Simulation summary

DFT-LDA gives dhcp aluminum (at 3 GPa) a volume per atom of 15 Å³/atom. In experiments on Al (Fm-3m) at ambient pressure, the volume is 16.60 Å³/atom (diffraction). MACE-MPA-0 (machine-learned potential) gives cubic perovskite NiAgF3 [Pm-3m] a volume per atom of 13 Å³/atom. MACE-MPA-0 (machine-learned potential) predicts that Sc2GaAlO6 [P-6m2] (+1.5% biaxial strain in the (10-10) plane) has a volume per atom of 11 Å³/atom. DFT-LDA predicts that GaInO3 [C2/m] has a volume per atom of 11 Å³/atom. Experiment gives GaInO3 (P63/mmc) a volume of 11.42 Å³/atom (diffraction). GGA-PBE predicts that Sr2HfTiO6 [P4/mmm] (+3% biaxial strain in the (110) plane) has a volume per atom of 14 Å³/atom. PET-OMat-S+D3(BJ) (machine-learned potential) predicts that ZnSnS3 [R-3] has a volume per atom of 21 Å³/atom. PET-OMat-S (machine-learned potential) predicts that Ti5C2N3 [I4/mmm] has a volume per atom of 10 Å³/atom. GGA-PBEsol predicts that TiHfC2 [P3m1] has a volume per atom of 13 Å³/atom. GGA-PBE predicts that GaAlPBi [Pmm2] has a volume per atom of 26 Å³/atom. MACE-MPA-0 (machine-learned potential) gives Al4NPAs2 [Cm] a volume per atom of 19 Å³/atom. PBE+U predicts that NaCoTaO4 [P4322] has a volume per atom of 12 Å³/atom. SevenNet-l3i5 (machine-learned potential) gives HfZrN2 [P-6m2] a volume per atom of 12 Å³/atom. MACE-MPA-0 (machine-learned potential) predicts that MnCoOS [Cm] (remark: doubtful: it relaxed to a cell whose proportions differ from the given one's by over 8%) has a volume per atom of 15 Å³/atom. PET-OMat-S (machine-learned potential) gives calcium-ferrite-type CaCo2O4 a volume per atom of 10 Å³/atom. rev-vdW-DF2 predicts that ZrSi7C4Ge4 [P3m1] has a volume per atom of 15 Å³/atom. GGA-PBEsol predicts that Ag5FCl4 [I4/mmm] (+3% biaxial strain in the (100) plane) has a volume per atom of 21 Å³/atom. PBE+D3(BJ) predicts that NaBiO2 [P4mm] has a volume per atom of 15 Å³/atom. In experiments on NaBiO2 (C2/c), the volume is 15.60 Å³/atom (diffraction). GGA-PBE predicts that SnSi3O8 [P3] has a volume per atom of 18 Å³/atom. GGA-PBEsol gives MgZn3O4 [Pmm2] (+1.6% uniaxial strain along [100]) a volume per atom of 12 Å³/atom. rev-vdW-DF2 gives NaCl-type zinc selenide a volume per atom of 19 Å³/atom. Measurements on ZnSe (F-43m) find a volume of 22.76 Å³/atom (diffraction). GFN1-xTB (tight binding) predicts that W2MoReS8 [P3m1] (-0.8% biaxial strain in the (0001) plane) (remark: doubtful: it relaxed to a cell whose proportions differ from the given one's by over 8%) has a volume per atom of 17 Å³/atom. PBE+U predicts that GdPt2Al3 [P6/mmm] has a volume per atom of 18 Å³/atom. GGA-PBE predicts that bcc tantalum has a volume per atom of 18 Å³/atom. When Ta (Im-3m) is measured, the volume is 18.06 Å³/atom (diffraction). SevenNet-l3i5 (machine-learned potential) gives TaNbO4 [Cmmm] (at 3 GPa) a volume per atom of 12 Å³/atom. AM05 predicts that MgCd2SSe2 [Imm2] (-1.2% biaxial strain in the (001) plane) has a volume per atom of 26 Å³/atom. GGA-PBEsol predicts that Sc5AlN6 [C2/m] has a volume per atom of 11 Å³/atom. MACE-MPA-0 (machine-learned potential) predicts that IrPt2PdSi4 [Pm] has a volume per atom of 15 Å³/atom. GGA-PBE gives WNbVSi6 [P2] a volume per atom of 14 Å³/atom. rev-vdW-DF2 predicts that CuInBi [I4mm] has a volume per atom of 23 Å³/atom. r2SCAN meta-GGA predicts that TaGeSi [I4mm] (-2% uniaxial strain along [110]) has a volume per atom of 15 Å³/atom. GGA-PBE predicts that Dy2CoGe2 [C2/m] has a volume per atom of 20 Å³/atom. GGA-PBEsol gives simple cubic bismuth [Pm-3m] a volume per atom of 33 Å³/atom. When Bi (R-3m) is measured, the volume is 35.38 Å³/atom (diffraction).